[rMS-RPBEl] Tl2AlGaS4 [I-42m]: density of states within about 0.2 eV of the Fermi level = 0.111 states/eV per atom
[DFT-r2SCAN] LaSc2InN [P4/mmm]: resistivity from phonons at 300 K (in the basal plane) = 38.73 μΩ cm, resistivity from phonons at 300 K (along c) = 47.36 μΩ cm, electron-phonon coupling constant λ = 0.274, electrons' mean free path at 300 K = 5.769 nm
[GW (G₀W₀@r2SCAN)] alpha-quartz germanium dioxide [P3₁21, No. 152]: theoretical band gap = 6.51 eV; vs experiment: band gap = 6.6 eV (hexagonal, quartz type)
[DFT-HSE06] Ba1 La1 O6 Sc2 [Fm3̄m, No. 225] (remark: without LO-TO splitting): highest zone-center phonon = 763 cm⁻¹
[DFT-r2SCAN] Se6 Sn2 Ti1 [C2/m, No. 12] (remark: doubtful: so small a gap may close between the k-points): theoretical band gap = 0.02 eV
[WC] In2 Sc3 Zn1 [P4/mmm, No. 123]: density of states within about 0.4 eV of the Fermi level = 0.702 states/eV per atom
[DFT-PBEsol] strontium trisulfide [Pc, No. 7] (remark: doubtful): static dielectric constant = 9.7
[DFT-PBEsol] C4 Mo3 Ti4 Zr1 [R3m, No. 160]: formation energy = -0.47 eV per atom
[LDA (VWN)] Sc3Mo [Immm]: density of states within about 0.2 eV of the Fermi level = 1.216 states/eV per atom, mean Fermi velocity = 2.195 10⁵ m/s
[DFT-r2SCAN] alpha-tin, at a pressure of 1 GPa: lattice constant a = 6.520 Å, density = 5.690 g/cm³, mean distance to the nearest neighbour = 2.823 Å, shortest distance from Sn to its first shell of neighbours = 2.823 Å, longest distance from Sn to its first shell of neighbours = 2.823 Å, change in volume = -2.181 %; vs experiment: Sn (grey tin, Fd-3m) at ambient pressure: density = 5.75 g/cm³ (293 K); Sn (α, Fd-3m) at ambient pressure: a = 6.46 Å
[DFT-HSE06] Al2 Ge2 Mg1 [P3̄m1, No. 164]: theoretical band gap = 0.00 eV
[DSH] lead(II) oxide [P2₁3, No. 198]: theoretical band gap = 3.51 eV; vs experiment: PbO (P4/nmm): band gap = 1.94 eV (300 K, optical absorption)